Calculated properties

## MgTaNbO6(001) (P-42_1m, No. 113), slab thickness = 9.2 Å
r2SCAN meta-GGA results
ionisation energy: 7.90 eV

## α-GeSe (Pnma), sheet, 1 layer
HSE06@PBE results
ionisation energy: 4.73 eV
experiment: GeSe (orthorhombic (GeS-type, Pnma)): ionisation energy 5.47 eV (photoemission)

## AgGaSSe(010) (Cc, No. 9), slab thickness = 12.3 Å
DFT (PBEsol) results
ionisation energy: 5.75 eV

## KHgSb (P63/mmc), (11-20) surface, 4.8 Å film
DFT (PBE) results
ionisation energy: 3.27 eV

## InSbSeTe2 (R3m, No. 160), 2D slab, 1-layer-thick film
PBE+D3(BJ) results
remark: doubtful
ionisation energy: 4.78 eV

## WRuO4(100) (P-42_1m, No. 113), slab thickness = 9.5 Å
DFT (PBEsol) results
ionisation energy: 5.62 eV

## WSSe (R3m, No. 160), 2D slab, 2 ML
HSEsol results
remark: doubtful
ionisation energy: 4.65 eV

## Sc2TiSiO7(010) (Cm, No. 8), slab thickness = 8.7 Å
DFT (PBEsol) results
ionisation energy: 6.41 eV

## Ta2O5(110) (Cmmm, No. 65), slab thickness = 3.7 Å
optB88-vdW results
ionisation energy: 7.04 eV

## BaS2(010) (C2/c, No. 15), slab thickness = 9.6 Å
DFT (PBE) results
ionisation energy: 4.38 eV

## Bi4SSe3Te2 (C2/m, No. 12), 2D slab, 2 ML
rSCAN results
ionisation energy: 5.47 eV

## W2Mo2S5Se3 (Cm, No. 8), 2D slab, 2 ML
PBE+D3(BJ) results
remark: doubtful
ionisation energy: 4.92 eV

## Hf2ZrSeS5, 2D slab
DFT (PBE) results
ionisation energy: 6.15 eV

## Ga2Al3P2As3(010) (Cm, No. 8), slab thickness = 7.9 Å
SCAN results
ionisation energy: 5.63 eV

## Bi3SbSe3Te3, 2D slab
PBE+D3 results
remark: doubtful
ionisation energy: 5.67 eV

## HfSnS4 (C2/m, No. 12), 2D slab, 2 ML
PBE+D3(BJ) results
ionisation energy: 6.53 eV

## RbKGeF6(11-20) (P3m1, No. 156), slab thickness = 11.7 Å
DFT (PBE) results
ionisation energy: 7.85 eV

## GaAl2As2P (Cm), (010) surface, 6.0 Å film
AM05 results
ionisation energy: 5.30 eV

## wurtzite GaP(10-10) (P6_3mc, No. 186), slab thickness = 13.4 Å
SCAN results
ionisation energy: 5.50 eV
experiment: GaP (F-43m): ionisation energy 6 eV (approximate)

## 1T-SnSe2, 2D slab, 2 ML
HSE06@PBE results
ionisation energy: 6.38 eV

## Ba2PCl (R-3m), (11-20) surface, 9.2 Å film
DFT (PBE) results
ionisation energy: 2.98 eV

## CaO, film with its surfaces parallel to the (001) planes, thickness ≈ 14 Å, Sr substituted for the outermost Ca
RPBE results
ionisation energy: 2.76 eV

## Sc2AlN3(10-10) (P-3m1, No. 164), slab thickness = 13.4 Å
HSEsol results
ionisation energy: 4.55 eV

## ZrO2, film with its surfaces parallel to the (100) planes, thickness ≈ 9 Å, Sn substituted for the outermost Zr
DFT (PBEsol) results
ionisation energy: 5.63 eV